Simulation summary

RPBE run on Ce2Ni5B4 (C2/m), (001) slab finished: RPBE adsorption energy of H = -0.82 eV
r2SCAN meta-GGA run on MgTiN2 (R-3m) finished: shear modulus μ = 170 GPa, Young's modulus E = 405 GPa
r2SCAN meta-GGA run on ThCr2Si2-type NdCo2P2 finished: heat of formation = -0.99 eV atom⁻¹
HSE06 hybrid DFT run on ordered Cd0.8Zn0.2Se (I-4), V_Se^{0} defect, Se-rich finished: ΔEf = 3.06 eV
r2SCAN meta-GGA run on Na2MgSn (P6_3/mmc) finished: V/N = 27.6 Å3/atom [measured: volume = 27.85 Å³/atom (293 K, diffraction)]
r2SCAN+rVV10 run on ordered Cr2Ta1.875Nb0.125O11 (R3m) finished: net magnetic moment μ = 0.00 μB/atom
r2SCAN meta-GGA run on In2HfO5 (Cmcm) finished: net magnetic moment μ = 0.00 μB/atom
r2SCAN+rVV10 run on HgZn2S3 (Cc) finished: net magnetic moment μ = 0.00 μB/atom
DD-r2SCANH with spin-orbit coupling run on Hg3BeS4 (I-42m) finished: calculated bandgap energy = 1.47 eV
r2SCAN meta-GGA run on LuCuS2 (Pnma) finished: heat of formation = -1.55 eV atom⁻¹
an optimally tuned hybrid with spin-orbit coupling run on YZrF7 (P2_1) finished: calculated bandgap energy = 11.62 eV
r2SCAN meta-GGA run on DyZnGa (P6_3/mmc), (11-24) slab finished: surface energy = 1.34 J/m²
r2SCAN+rVV10 run on ordered ZnTe0.2Se0.8 (I-4m2) finished: calculated bandgap energy = 1.59 eV
r2SCAN+rVV10 run on chalcopyrite CuBS2, (110) slab finished: E_vac − E_VBM = 5.57 eV
r2SCAN+D4 run on Ta3Te4S2 (C2/m) finished: V/N = 25.4 Å3/atom
r2SCAN meta-GGA run on Ag3AuGa (Pnma) finished: K0 = 105 GPa
r2SCAN meta-GGA run on Hf2AgN (P6_3/mmc), (0001) slab finished: surface energy = 1.55 J/m²
r2SCAN meta-GGA run on RbBiSiS4 (P2_1/c), (001) slab finished: E_vac − E_VBM = 4.26 eV
r2SCAN meta-GGA run on Ca3Ag2Ga9 (Pmmn), V_Ga^{0} defect finished: change in total supercell magnetisation on introducing a vacancy = 0.00 Bohr magnetons
r2SCAN meta-GGA run on Zr3Te (I-4), (110) slab finished: surface energy = 1.31 J/m²
r2SCAN meta-GGA run on Li2Pt3Si (R-3m) finished: shear modulus μ = 66 GPa, Young's modulus E = 172 GPa
r2SCAN meta-GGA run on Sr4HfO6 (R-3c) finished: net magnetic moment μ = 0.00 μB/atom
r2SCAN meta-GGA run on Y3Zn8 (Immm) finished: V/N = 18.9 Å3/atom
HSE06+D3 run on Mg2ZnSe2S (Cmc2_1) finished: V/N = 23.0 Å3/atom